First-principles data

compound & symmetry & case & functional & remark & result & experiment \\
\hline
wolframite InTaO4 & P2/c & - & AM05 & - & theoretical bandgap energy 3.64 eV & - \\
vanadium(III) chloride & #148 & - & PBE & - & cell length a 6.248 Å; length of lattice vector c 20.100 Å & a = 6.012 Å (BiI3 type) \\
MnSiO3 & P21/c & - & RPBE & - & average volume per atom 15.5 Å³/atom & volume = 11.39 Å³/atom (diffraction) \\
potassium titanyl arsenate & #33 & - & r²SCAN+rVV10 & - & static dielectric constant κ 19.0 & static permittivity = 18 \\
Cd2SiO4 & Fddd & - & r²SCAN+D3, Reuss's bound, as under hydrostatic pressure & - & bulk elastic modulus 127 GPa & bulk modulus = 119.5 GPa (by diffraction, on a single crystal) \\
omeiite (OsAs2) & - & - & HSE06 & - & average volume per atom 16.8 Å³/atom & volume = 16.66 Å³/atom (298 K, diffraction) \\
normal spinel magnesium aluminate & - & - & optB86b-vdW & without LO-TO splitting & highest optical phonon frequency at Γ 745 cm^-1 & highest zone-centre phonon = 768 cm⁻¹ (cubic spinel, single crystal, confocal Raman) \\
A15 Zr3Au & - & - & vdW-DF3-opt2 & - & cell length a 5.477 Å & a = 5.482 Å (A15) \\
La3Ni & Pnma & - & r2SCAN & - & cohesive energy per atom 4.27 eV per atom & - \\
neodymium(III) telluride & #62 & - & vdW-DF2 & - & average volume per atom 36.2 Å³/atom & volume = 31.72 Å³/atom (153 K, diffraction) \\
hcp Dy & P63/mmc & - & PBEsol & - & elastic constant C33 89.1 GPa; elastic constant C44 24.5 GPa; elastic constant C66 26.6 GPa & C33 = 78.6 GPa (single crystal), C44 = 24.27 GPa (α, hcp, single crystal, 298 K, adiabatic), C66 = 26.4 GPa (hexagonal, single crystal, 4.2 K) \\
LaOs2 & P63/mmc & - & r²SCANh & - & cell length a 5.312 Å; length of lattice vector c 9.362 Å & a = 5.419, c = 9.083 Å (MgZn2 type (C14)) \\
Tl2Hg3Se4 & #15 & - & r²SCAN, corrected for spin-orbit coupling & - & heat of formation -0.33 eV per atom & - \\
cubic SrF2 & Fm-3m & - & PBE0 & - & TO phonon frequency at Γ 208 cm^-1 & zone-centre TO phonon = 217 cm⁻¹ (fluorite) \\
cesium sulfate & #62 & - & r²SCANh & - & theoretical minimum direct band gap 6.94 eV & - \\
pyrite-type osmium diselenide & - & - & r2SCAN & - & cohesive energy per atom 4.66 eV per atom & cohesive energy = 4.42 eV per atom (heats of formation) \\
CsCl-type CsI & Pm-3m & - & rVV10 & - & cell length a 4.545 Å & a = 4.558 Å (CsCl type) \\
iron phosphorus trisulfide & #12 & - & revPBE & - & average volume per atom 28.0 Å³/atom & volume = 19.73 Å³/atom (diffraction) \\
tetragonal CsAuI3 perovskite & #139 & on the r2SCAN+rVV10 structure & PBE0 & - & theoretical bandgap energy 1.27 eV & optical gap = 1.31 eV (distorted perovskite, optical reflectivity) \\
cotunnite-type calcium hydride & - & - & r²SCAN+D4 & - & average volume per atom 11.7 Å³/atom & volume = 11.98 Å³/atom (diffraction) \\
melilite-type strontium magnesium disilicate & - & - & vdW-DF3-opt2 & - & average volume per atom 13.8 Å³/atom & volume = 13.81 Å³/atom (293 K, diffraction) \\
YAlO3 & Pnma & - & rVV10 & - & average volume per atom 10.6 Å³/atom & YAlO3 (P63/mmc): volume = 12.34 Å³/atom (diffraction) \\
mixed-valence perovskite CsAuBr3 & - & - & RPBE & - & cell length a 8.418 Å; length of lattice vector c 12.549 Å & a = 7.787 Å (tetragonal distorted perovskite, single crystal, 298 K, single-crystal X-ray diffraction) \\
YbAgGe & #189 & - & HSE06 & - & bulk elastic modulus 61 GPa & - \\